DFT results

Crystal & Symmetry & System & Method & Remark & Result & experimental value \\
\hline
VSi3 & Pm-3n & on the lattice of VGe3 & DFT (PBEsol) & - & DOS within ~0.2 eV of EF 0.546 states/eV per atom; spin polarization near EF -53.30 %; max. atomic spin moment ms 1.263 μB & - \\
GaAl2As3 & Cmcm & - & PET-OMat-S (machine-learned potential) & - & E_form -0.14 eV/atom & - \\
Pb4C3Ge & R3m & - & r2SCAN+rVV10 & - & E_form 1.20 eV/atom & - \\
Mo3Nb3Al2C4 & P-3m1 & -0.5% uniaxial strain along [11-20] & DFT (PBE) & - & DOS within ~0.4 eV of EF 0.497 states/eV per atom; E_strain 0.355 meV/atom; uniaxial tensile stress (negative in compression) -1.650 GPa & - \\
GeSi3 & P3m1 & +1.2% biaxial strain in the (0001) plane & GFN1-xTB (tight binding) & - & lowest ω_opt(Γ) (< 0 if imaginary) 77.27 cm-1 & - \\
1T-hafnium(IV) selenide & P-3m1 & -0.75% biaxial strain in the (0001) plane & PBE+D3(BJ) & - & E_strain 1.531 meV/atom; mean in-plane stress σ∥ (positive = tensile) -1.090 GPa & - \\
Ti2N & I41/amd & on the lattice of Mo2N & DFT (PBE) & - & DOS within ~0.2 eV of EF 0.605 states/eV per atom & - \\
Ti2Sn2S5Se3 & Pm & - & DFT-LDA & - & DOS within ~0.4 eV of EF 0.310 states/eV per atom & - \\
sodium tetrathiophosphate (Na3PS4) & P-421c & - & DFT-LDA & - & a-axis length 6.762 Å; cell parameter along the c axis 6.884 Å; D_calc 2.408 g/cm^3; ⟨dNN⟩ 2.325 Å; shortest Na–neighbor distance in the first coordination shell 2.751 Å; longest center-to-vertex distance in the Na coordination polyhedron 2.936 Å & a = 6.952, c = 7.076 Å (tetragonal); Na3PS4 (cubic, I-43m): density = 2.2 g/cm³ (approximate value) \\
Mo2TiSe6 & P-3m1 & - & DFT-LDA & doubtful: it includes the strain energy of another functional's geometry & E_form -0.68 eV/atom & - \\
PbZnSTe & R3m & - & MACE-MPA-0 (machine-learned potential) & - & E_form -0.37 eV/atom & - \\
C14 Laves phase TiFe2 & P63/mmc & - & DFT (PBE) & - & DOS within ~0.4 eV of EF 1.134 states/eV per atom; spin polarization near EF -7.18 %; max. atomic spin moment ms 1.677 μB & ordered moment = 1.4 μB (for Fe, the largest, on the 6h site, at 4 K) \\
CdMnSe2 & Cm & - & DFT-LDA & doubtful: it includes the strain energy of another functional's geometry & E_form -0.26 eV/atom & - \\
CrMoC2 & R-3m & +1% biaxial strain in the (0001) plane & DFT-LDA & - & net spin moment 0.43 μB/atom & - \\
rutile germanium(IV) oxide & P42/mnm & at 15 GPa & r2SCAN+D3(BJ)-ATM & - & static dielectric constant 11.2 & GeO2 (P42/mnm) at ambient pressure: static permittivity = 14.5 (single crystal, in the basal plane, infrared reflectance) \\
Mo3ReS8 & Pmm2 & -3% biaxial strain in the (010) plane & GFN1-xTB (tight binding) & doubtful: it relaxed to a cell whose proportions differ from the given one's by over 8% & volume 16.8 Å^3/atom & - \\